Computed values

At the PBE level, LaNbO4 in I41/a shows a volume of 14.5 Å³ per atom. In the lab, LaNbO4 (C2/c) shows a volume of 13.85 Å³/atom (diffraction).